First-principles data

Calculations on W2Ir3Ru3 (P-3m1, trigonal) (at the lattice parameters of Nb2Ir3Ru3) with PBEsol yield a density of states N(E) averaged over approximately E_F ± 0.4 eV of 0.605 states/eV per atom, a modulus of rigidity (Hill average) of 201.5 GPa, an aggregate Young's modulus Y (VRH) of 500.0 GPa, an elastic modulus C11 of 606.1 GPa, an elastic modulus C12 of 183.0 GPa and an elastic modulus C13 of 166.4 GPa.
Calculations on AgMnTe2 (R3m, rhombohedral) with PBEsol (remark: not the ground state) yield an E_form of -0.03 eV atom⁻¹.
Calculations on Na2MgH4 (I4/mmm, tetragonal) with HSE06 yield an E_form of -0.23 eV atom⁻¹.
Calculations on Ti3VC3N (R3m, rhombohedral) with PET-MAD-S 1.6 (machine-learned potential) yield an E_form of -1.20 eV atom⁻¹.
Calculations on SnSiO4 (P312) (P312 order with 12% unlike pairs) with rSCAN (remark: doubtful: it includes the strain energy of another functional's geometry) yield a ΔE relative to the P63 configuration of 14.93 meV/atom.
With r2SCAN, we obtain for BaCa3Ge4O12 (Pm, monoclinic) (-3.6% (100) biaxial strain) a calculated energy gap of 2.27 eV.
With HSE06, we obtain for Ca2AuO2Cl (R-3m, rhombohedral) (biaxially strained by +2% in the (0001) plane, cell otherwise fixed) (remark: doubtful: the k-points may have missed a band edge, or a crossing of bands) a calculated energy gap of 4.13 eV.
With PET-OMat-S (machine-learned potential), we obtain for NiAuCo3In (P-6m2, hexagonal) a minimum optical phonon frequency ω_min at the Γ point (imaginary modes negative) of -46.74 cm-1.
Calculations on CaPb3 (Pm-3m, cubic) (-3% (001) biaxial strain) with PBEsol (remark: doubtful) yield a density of states N(E) averaged over approximately E_F ± 0.2 eV of 0.436 states/eV per atom and a mean Fermi velocity ⟨v_F⟩ of 5.600 10⁵ m/s.
With BEEF-vdW, we obtain for U3O8 (Cmmm) (started as Cmmm) a maximum local spin moment of 0.779 Bohr magnetons.
Calculations on Sr2CdZnO2Te2 (P3m1, trigonal) with HSEsol yield a minimum optical phonon frequency ω_min at the Γ point (imaginary modes negative) of 41.04 cm-1.
With PBEsol, we obtain for Rh5Cu2 (Immm) (+1.2% uniaxial strain along [001]) an average volume per atom of 13.0 Å³/atom.
With PBEsol, we obtain for Ca2Au5Al2 (P4/mmm, tetragonal) (biaxially strained by +1% in the (100) plane, cell otherwise fixed) (remark: doubtful) a density of states N(E) averaged over approximately E_F ± 0.2 eV of 0.424 states/eV per atom.
With r2SCAN+D3(BJ), we obtain for C5H5FBrN (P21/m, monoclinic) (under 6 GPa) a hole eff. mass (directional harmonic avg.) of 1.706 m_e.
With LAK, we obtain for Al4CO4 (Cmc21, orthorhombic) (+2% (001) biaxial strain) an average volume per atom of 12.7 Å³/atom. Measurements on unstrained Al4CO4 (Cmc21) find a volume of 12.46 Å³/atom (diffraction).
Calculations on Ca4P2BrCl (I-4, tetragonal) with r2SCAN yield a density ρ of 2.046 g/cm^3, an average distance from each atom to its closest neighbor of 2.766 Å, an a of 6.334 Å, a c-axis lattice parameter of 13.66 Å and a mean Ca-site bond distance (CN = 2) of 2.714 Å.
With optB86b-vdW, we obtain for Nb2SiC (P63/mmc, hexagonal) a density of states N(E) averaged over approximately E_F ± 0.2 eV of 0.349 states/eV per atom.
With r2SCAN, we obtain for BaAg2P2 (I4/mmm, tetragonal) a density ρ of 6.458 g/cm^3, an average distance from each atom to its closest neighbor of 2.672 Å, an a of 4.526 Å, a c-axis lattice parameter of 10.42 Å and a mean Ag-site bond distance (CN = 4) of 2.694 Å.
Calculations on cubic PuAl3 with mBEEF (remark: doubtful: it includes the strain energy of another functional's geometry) yield an E_form of -0.43 eV atom⁻¹. Experimentally, PuAl3 (9-layer polytype, R-3m) has a formation enthalpy of -180.7 kJ/mol (solution calorimetry).
With r2SCAN, we obtain for MnFe2In (P4/mmm, tetragonal) a density of states N(E) averaged over approximately E_F ± 0.2 eV of 0.765 states/eV per atom, a mean Fermi velocity ⟨v_F⟩ of 3.051 10⁵ m/s, a degree of spin polarisation around E_F of -50.25 %, an elastic modulus C11 of 112.9 GPa, an elastic modulus C12 of 113.8 GPa and an elastic modulus C13 of 64.67 GPa.
Calculations on Na2PdS2 (Cmc21) with PBEsol+DMFT yield a max. long-lived d moment (PM state) of 0.000 Bohr magnetons and a maximum equal-time d-shell moment of 0.786 Bohr magnetons.
Calculations on C12H36Br2P4Tc (I-42m) (at 2 GPa) with HSE06 (remark: doubtful: the run may have ended in a false, metastable or unconverged electronic or spin state) yield a calculated energy gap of 0.00 eV.
Calculations on USbTe (I4/mmm, tetragonal) with MVS yield a net magnetic moment μ of 0.92 μB per atom. As measured, USbTe (P4/nmm) has a saturation moment per atom of 0.64 μB (5 K, spontaneous moment from easy-axis magnetisation).
With HSE06, we obtain for BaMg2LaFe (P4/mmm, tetragonal) a calculated energy gap of 0.00 eV.